Simulation summary

Formula & Space group & Case & Method & Remark & Result & lab value \\
\hline
Ta4Al5 & I4/mmm & - & DFT (r2SCAN) & - & bulk modulus B$_0$ 159 GPa & - \\
Pd$_3$Ag$_6$Au$_2$ & P$\bar{1}$, #2 & - & DFT (r2SCAN) & - & bulk modulus B$_0$ 132 GPa & - \\
LaMg$_3$Ga$_2$(21$\bar{3}$1) & P6/mmm, #191 & - & DFT (r2SCAN) & - & γ$_{surf}$ 0.89 J/m^2 & - \\
dititanium trioxide & C2/c, #15 & - & r2SCAN+U & - & volume per atom 10.8 A^3/atom & Ti2O3 (R-3c): volume 10.53 Å³/atom (diffraction) \\
ordered ZnTe$_{0.8}$Se$_{0.2}$ & Imm2, #44 & - & hybrid DFT (HSE06) & - & theoretical bandgap 2.10 eV & - \\
CuAgZn2 & Fm-3m & (211) surface & DFT (r2SCAN) & - & work function Φ 4.45 eV & - \\
Cu$_3$MgFe$_2$O$_8$ & C2/m, #12 & temperature: 300 & Boltzmann equation in the hybrid HSE06 & without scattering by spins & average lattice thermal conductivity at 300 K (HSE06) 24.57 W m-1 K-1; HSE06 Boltzmann-transport lattice thermal conductivity κ$_l$ along the poorest-conducting direction at 300 K 21.36 W m-1 K-1; κ$_{ph}$ anisotropy ratio (max/min, 300 K, HSE06-BTE) 1.28 & - \\
Sr$_2$BeSi$_2$O$_7$ & P$\bar{4}$2$_1$m, #113 & - & DFT (r2SCAN) & - & formation enthalpy -3.22 eV per atom & - \\
Ga$_2$AlN$_3$ & Cmc2$_1$, #36 & - & the Bethe-Salpeter equation for an X-ray absorption spectrum (on r2SCAN's bands) & - & X-ray absorption cross section at the first maximum of the nitrogen K edge from the Bethe–Salpeter equation 3.13 Mb & - \\
Zr$_4$Cu$_2$In$_5$(001) & P2/m, #10 & - & DFT (r2SCAN) & - & work function Φ 4.20 eV & - \\
tellurium(VI) fluoride(211) & Pnma, #62 & - & r2SCAN+rVV10 & - & γ$_{surf}$ 0.13 J/m^2 & - \\
MgTe$_2$O$_5$ & Pbcn, #60 & - & DD-r2SCANH with spin-orbit coupling & - & lowest direct band-to-band transition energy minus band gap in DD-r2SCANH 0.00 eV & - \\
HfVB$_4$ & P6/mmm, #191 & - & DFT (r2SCAN) & - & volume per atom 8.8 A^3/atom & - \\
TaNb$_2$VTe$_8$ & R3m, #160 & - & DFT (r2SCAN) & the magnetic order is undecided & magnetic moment per atom 0.31 μB/atom & - \\
MgSn(CO$_3$)$_2$ & R$\bar{3}$, #148 & - & BSE on r2SCAN & - & C K-edge XLD 26.10 Mb; Bethe-Salpeter exciton binding energy E$_b$ of the first C 1s absorption peak 4.8 eV & - \\
L21 Rh$_2$MnPb & - & - & DFT (r2SCAN) & - & highest magnetic moment on any atom 4.08 μ_B; saturation magnetisation μ_0M_s 0.91 T; absolute DOS spin polarization at E$_F$ 58 % & saturation moment per atom 1.03 μB (saturation magnetisation) \\